First-principles data

| crystal | symmetry | case | theory | average volume per atom [A^3/atom] | lab value |
|---|---|---|---|---|---|
| CsCl-type CuY | - | - | PBEsol | 20.1 | - |
| wurtzite zinc monoxide | P6_3mc | - | PBEsol | 11.8 | volume = 11.80 Å³/atom (diffraction) |
| alpha-elemental tin | Fd-3m | at p = 2 GPa | GFN1-xTB (tight binding) | 33.3 | Sn (Fd-3m) at ambient pressure: volume = 34.19 Å³/atom (diffraction) |
| titanium | P6/mmm | at p = 12 GPa | r2SCAN | 15.6 | Ti (P63/mmc) at ambient pressure: volume = 17.66 Å³/atom (diffraction) |
| half-Heusler yttrium platinum antimonide | - | at p = 1.5 GPa | PBEsol | 22.9 | YPtSb (F-43m) at ambient pressure: volume = 23.05 Å³/atom (diffraction) |
| Ag3Ni | P-6m2 | - | PBEsol | 15.1 | - |
| Zn2STe | P-4m2 | +1.2% (001) biaxial strain | PBEsol | 23.6 | - |
| Pb4Te3Se | Pm-3m | - | PBE | 34.1 | - |